tetragonal CsHF2: theory against experiment

### Lattice constant a
| source | value | notes |
|---|---|---|
| r2SCAN | 6.106 Å | calculated |
| PBEsol | 6.103 Å | calculated |
| expt. | 6.14 Å | α, 313 K |

### Lattice constant c
| source | value | notes |
|---|---|---|
| PBEsol | 7.692 Å | calculated |
| r2SCAN | 7.803 Å | calculated |
| expt. | 7.84 Å | α, 313 K |

### Density
| source | value | notes |
|---|---|---|
| r²SCAN+rVV10 | 4.04 g/cm³ | calculated |
| PBEsol | 3.975 g/cm³ | calculated |
| rev-vdW-DF2 | 3.89 g/cm³ | calculated |
| r2SCAN | 3.91 g/cm³ | calculated |
| expt. | 3.86 g/cm³ | tetragonal, 298 K |

### Formation energy
| source | value | notes |
|---|---|---|
| r2SCAN | -2.412 eV/atom | calculated |
| RPBE | -2.387 eV/atom | calculated |
| rev-vdW-DF2 | -2.346 eV/atom | calculated |
| PET-MAD-S 1.6 (machine-learned potential) | -2.423 eV/atom | calculated |
| PET-MAD-S 1.6+D3(BJ) (machine-learned potential) | -2.455 eV/atom | calculated |
| r²SCAN+rVV10 | -2.456 eV/atom | calculated |
| PBEsol | -2.332 eV/atom | calculated |
| expt. | -903.9 kJ/mol, or -2.342 eV/atom | formation enthalpy, 298.15 K |
| expt. | -923.9 kJ/mol, or -2.394 eV/atom | formation enthalpy, 298.15 K, evaluated thermochemical table |
| expt. | -219.5 kcal/mol, or -2.38 eV/atom | formation enthalpy, 298 K |